Computed values

Formula & Space group & System & Theory & Remark & Result & measured \\
\hline
antiperovskite AlMn$_3$N & - & - & GGA-PBE & - & net magnetic moment μ 0.57 μB/atom & - \\
Sr2Mg3As2O2 & I4/mmm & - & GGA-PBEsol & - & c$_{33}$ 97.16 GPa; c$_{44}$ 42.83 GPa & - \\
Pb4MoWCr2O12 & I4/mmm & - & HSEsol & not the ground state; doubtful & net magnetic moment μ 0.26 μB/atom & - \\
SnGeSi & Cm & +2.4% biaxial strain in the (100) plane & GGA-PBE & - & maximum distance from Sn to its first-shell neighbors 2.813 Å; (100) out-of-plane strain -1.574 % & - \\
alpha-MoB$_2$ & P6/mmm & - & rVV10 & doubtful: it includes the strain energy of another functional's geometry & enthalpy of formation -0.22 eV/atom & formation enthalpy = -96.2 kJ/mol (hexagonal, 298 K) \\
MoHfN$_2$ & P4/mmm & - & DFT-LDA & - & density of states within about 0.2 eV of the Fermi energy 0.613 states/eV per atom; ⟨v$_F$⟩ 5.188 10⁵ m/s & - \\
hcp Cu & P63/mmc & - & PET-OMat-S (machine-learned potential) & - & atomic volume 11.8 A^3/atom & Cu (Fm-3m): volume = 11.60 Å³/atom (diffraction) \\
Ta$_3$Hf$_4$ & Imm2 & at 6 GPa & DFT-LDA & - & atomic volume 18.5 A^3/atom & - \\